First-principles data

DFT-PBEsol gives CuCaC2 (Amm2) a Poisson's ratio (Hill) of 0.223, a longitudinal wave velocity of the polycrystalline aggregate of 6.815 km/s, a transverse elastic wave velocity in the polycrystal of 4.069 km/s and a Θ_D (elastic) of 574.6 K.
r²SCAN+D3(BJ) predicts that KRbRuS2Cl4 (I-4m2) has a calculated E_g of 0.7 eV.
DFT (r2SCAN) gives Cu4AuZr (F-43m) a lowest zone-centre optic mode frequency (negative when imaginary) of 106.6 1/cm.
r²SCAN+D3(BJ) predicts that MgHgS2 (R-3m) has an E_f of -1.0 eV atom⁻¹.
WC predicts that SnPb3O6 (R-3) (at 6 GPa) has a mean atomic volume of 14 Å^3/atom.
MS0 predicts that MgTi2C (R-3m) has an electronic density of states near the Fermi level (within about 0.2 eV) of 0.526 states/eV per atom and a Fermi-surface average of v_F of 3.034 10⁵ m/s.
hybrid DFT (HSE06) predicts that ordered VMo0.75W0.25 (Fmmm) has an electronic density of states near the Fermi level (within about 0.2 eV) of 0.752 states/eV per atom.
DFT-PBEsol gives half-Heusler CuMgSb (F-43m) a lowest zone-centre optic mode frequency (negative when imaginary) of 166.4 1/cm.
DFT-PBEsol gives Mo2Ru (I4/mmm) an E_f of 0.2 eV atom⁻¹.
DFT (r2SCAN) gives GaFe7 (I4/mmm) (+1.5% biaxial strain in the (110) plane) a strain perpendicular to the (110) plane of -2.087 %.
MS0 gives GaFe3N (Pm-3m) an electronic density of states near the Fermi level (within about 0.2 eV) of 0.606 states/eV per atom.
PET-OMat-S (machine-learned potential) predicts that V2CSb (P63/mmc) has a stiffness matrix element C44 of 61.56 GPa, a Poisson's ratio (Hill) of 0.319, a longitudinal wave velocity of the polycrystalline aggregate of 5.630 km/s, a transverse elastic wave velocity in the polycrystal of 2.902 km/s and a Θ_D (elastic) of 405.0 K.
DFT (r2SCAN) predicts that KTlPb2Cl6 (R3) (+2% biaxial strain in the (10-10) plane) has a calculated E_g^dir of 3.458 eV.
r²SCAN+D3(BJ) gives Mo2TiSb (P42/mmc) an E_f of -0.3 eV atom⁻¹.
optB88-vdW gives CaO3 (Aea2) a mean atomic volume of 12 Å^3/atom.
GW (G₀W₀@r²SCAN) gives Mg2Cs2Si2O7 (P-31m) a calculated E_g^dir of 7.191 eV.
r²SCAN+SOC gives AgCuGa2Se4 (I-4) (at 4 GPa) a mean atomic volume of 22 Å^3/atom.
MGGAC gives VScBa2O6 (Fm-3m) (remark: doubtful) a harmonic mean of the directional hole effective masses of 1.406 m₀.
vdW-DF2 predicts that Zn5Sr (P6/mmm) has a mean atomic volume of 22 Å^3/atom. As measured, Zn5Sr (Pnma) has a volume of 19.59 Å³/atom (diffraction).
DFT-PBEsol gives BaYAu2 (P4/mmm) a bulk modulus B_0 of 59 GPa.
DFT-PBEsol gives TaAlSr2O6 (Fm-3m) (on the lattice of Ba2AlTaO6) a lowest zone-centre optic mode frequency (negative when imaginary) of 22.43 1/cm, a mean high-frequency relative permittivity of 4.381, a long-wavelength index of refraction (isotropic average) of 2.093 and a birefringence (n_e − n_o) of 0.000.
DFT-PBEsol predicts that RbSiH3 (P21/m) has a bulk modulus B_0 of 13 GPa.
DFT (r2SCAN) predicts that GaGe2Sb (I-42d) (at 3 GPa) has a volume strain ε_V of -4.565 %.
DFT (r2SCAN) predicts that AuIrTa (Imm2) has an electronic density of states near the Fermi level (within about 0.2 eV) of 0.457 states/eV per atom, a Fermi-surface average of v_F of 5.010 10⁵ m/s, a Drude ħω_p (rms average over x, y and z) of 4.584 eV and an orientation-averaged ρλ product of 13.41 10⁻¹⁶ Ω m².
evGW@r²SCAN gives rutile GeO2 (+0.8% uniaxial strain along [001]) a calculated E_g of 4.7 eV. In the lab, unstrained GeO2 (rutile, P42/mnm) shows a band gap of 4.68 eV.
DFT (r2SCAN) gives D019 Fe3Sn (P63/mmc) (+1.8% shear strain between [11-20] and [0001]) (remark: doubtful: two programs disagree under PBEsol) a d_min(Fe–first shell) of 2.476 Å.
DFT-PBEsol gives V3CN2 (Ima2) a mean atomic volume of 9 Å^3/atom.
r²SCAN+rVV10 predicts that SnPdS3 (C2/m) has a mean bond length at the S site for 2-fold coordination of 2.368 Å.
MS1 gives TaNb2 (C2/m) (+1.5% uniaxial strain along [100]) an electronic density of states near the Fermi level (within about 0.2 eV) of 1.416 states/eV per atom, a Fermi-surface average of v_F of 4.737 10⁵ m/s, a strain energy of 1.507 meV/atom and a uniaxial normal stress (compression negative) of 1.666 GPa.
PET-OMat-S (machine-learned potential) predicts that Cu2Mg2Ba (I4/mmm) has an E_f of -0.1 eV atom⁻¹.
PET-OMat-S (machine-learned potential) gives ordered AgIn0.5Ga0.5Te2 (I-4) a mean atomic volume of 33 Å^3/atom.
DFT-PBEsol predicts that Sn2Ge3C (Cm) has a lowest zone-centre optic mode frequency (negative when imaginary) of 54.75 1/cm.